At the r2SCAN + SOC level, NaAuF5 (space group P-1) shows a r2SCAN gap with the coupling of 1.93 eV. At the r2SCAN + SOC level, Ag8SnSe6 (space group Pmn21) shows a r2SCAN gap with the coupling of 0.35 eV. In experiments on it, the band gap is 0.83 eV (optical absorption edge).